InTe (P-6m2) by PET-OMat-S+D3(BJ) (machine-learned potential) → V/N 35.2 Å³ per atom; vs lab value: InTe (Fm-3m): volume 29.22 Å³/atom (diffraction)
As2OTe2 (P4/nmm) by GGA-PBE → V/N 23.4 Å³ per atom
ZrWO₅ (I4mm) by GGA-PBE → V/N 19.9 Å³ per atom
Ca3In (Fm-3m), +0.75% biaxial strain in the (111) plane by CHGNet 0.3.0 (machine-learned potential) → V/N 32.7 Å³ per atom
HfZr₂TiO₈ (Pm), +2.4% biaxial strain in the (001) plane by PET-MAD-S 1.6 (machine-learned potential) → V/N 11.7 Å³ per atom
BaLaV₂O₆ (P4/mmm) by PBE+U → V/N 12.6 Å³ per atom
CrTaO4 (Cmmm), -3% biaxial strain in the (001) plane by MACE-MPA-0 (machine-learned potential) → V/N 10.8 Å³ per atom
LiScO₂ (P6₃/mmc) by LDA → V/N 12.0 Å³ per atom
Si₃Ge₂Sn (P3m1), +0.5% biaxial strain in the (0001) plane by PET-MAD-S 1.6 (machine-learned potential) → V/N 23.5 Å³ per atom
Y₂CoAg (P4/mmm) by PET-OMat-S (machine-learned potential) → V/N 21.5 Å³ per atom
wurtzite GaSb, -1.5% uniaxial strain along [0001] by GGA-PBE → V/N 29.7 Å³ per atom
beta-MgH₂ (Pa3̄) by PET-OMat-S (machine-learned potential) → V/N 9.4 Å³ per atom; vs lab value: MgH2 (P42/mnm): volume 10.27 Å³/atom (diffraction)
PtSi₂C₂Sn (Imm2) by GGA-PBE → V/N 14.4 Å³ per atom
Cd2SeTe (R3m), +3% biaxial strain in the (0001) plane by Stillinger-Weber (force field) → V/N 31.9 Å³ per atom
HfPtSe₂Te₂ (P2/m) by GGA-PBEsol → V/N 24.3 Å³ per atom
Co₂PI (P6̄m2) by GGA-PBE → V/N 16.0 Å³ per atom
CoFe (Cmmm), -0.5% uniaxial strain along [001] by GGA-PBEsol → V/N 10.9 Å³ per atom; vs lab value: unstrained CoFe (Pm-3m): volume 11.66 Å³/atom (diffraction)
NdO2 (Fm-3m), at 4 GPa by GGA-PBEsol → V/N 12.4 Å³ per atom
Sn₂Ge₅Se₇ (C2/m) by LDA → V/N 22.5 Å³ per atom
SnSi₂O₆ (C2) by GGA-PBEsol → V/N 14.1 Å³ per atom
Sr2MgMoO6 (Fm-3m) by GGA-PBEsol → V/N 12.2 Å³ per atom; vs lab value: Sr2MgMoO6 (P-1): volume 12.27 Å³/atom (diffraction)
Ti₂W₃ (Fmmm), -1.5% biaxial strain in the (010) plane by PET-MAD-S 1.6 (machine-learned potential) → V/N 15.8 Å³ per atom
BiTiO₃ (R3m) by GGA-PBEsol → V/N 12.4 Å³ per atom
NiCu (Cmmm) by GGA-PBEsol → V/N 10.8 Å³ per atom